First-principles data

rhombohedral lead zinc selenide (PbZnSe2) [R3m, no. 160] by DFT (PBE) → calculated smallest direct gap 0.759 eV
MgCd3S2Se2 [Cm], (010) surface, 6.3 Å film by HSE06@PBE → calculated smallest direct gap 2.769 eV
RhTe2 [Pnnm], (100) surface, 13.5 Å film by PET-OMAD-S (machine-learned potential) → surface energy 1.0 J/m2
Zr5Al2C3 [C2/m], neutral C vacancy (site 2 of 2), 30-atom cell, from the pure elements by r2SCAN+D3(BJ)-ATM (remark: doubtful: it includes the strain energy of another functional's geometry) → formation energy 3.4 eV
CuPt-ordered In0.5Ga0.5Sb(11-20) surface [R3m, no. 160], 9.1 Å thin film by DFT (PBE) → surface energy 0.4 J/m2
orthorhombic Al3As2Sb(010) surface [Imm2, no. 44], 18.6 Å thin film by HSEsol → calculated smallest direct gap 1.684 eV
monoclinic tantalum tin selenide (TaSnSe4) [P2/m, no. 10] by DFT (r2SCAN) → density of states within about 0.2 eV of the Fermi level 0.395 states/eV per atom
trigonal C2SiW [P3m1, no. 156] by rVV10 → density of states within about 0.4 eV of the Fermi level 0.394 states/eV per atom
Hf2TaNbC4 [C2/m] by DFT (PBE) → formation energy -0.8 eV/atom
Co23B6 [Fm-3m], neutral B interstitial, 29-atom cell, Co-rich by PET-OMat-S (machine-learned potential) → formation energy 0.8 eV
trigonal yttrium copper telluride (YCuTe2) [P3m1, no. 156], (11-20) facet, 6.4 Å thin film by DFT-LDA → calculated band gap 0.6 eV; vs measured: bulk YCuTe2 (low-temperature trigonal, P-3m1): band gap 0.6 eV (ceramic)
Cr6CdGe [Pm-3] by PET-OMat-S (machine-learned potential) → volume 13 Å³/atom
alpha-quartz GeO2 [P3221] by DFT (PBEsol) → volume 14 Å³/atom; vs measured: volume 13.54 Å³/atom (298 K, diffraction)
gahnite (Al2O4Zn) by r2SCAN+D3(BJ) (remark: doubtful: it includes the strain energy of another functional's geometry) → formation energy -2.9 eV/atom; vs measured: formation enthalpy -3.0665 eV/atom (cubic, 298 K)
trigonal ordered CdS0.5Te0.5 [P3m1, no. 156] by DFT (PBEsol) → formation energy -0.5 eV/atom
rhombohedral gallium indium oxide (GaInO3) [R-3, no. 148], (0001) facet, 14.1 Å thin film by PBE+D4 → electron affinity 4.4 eV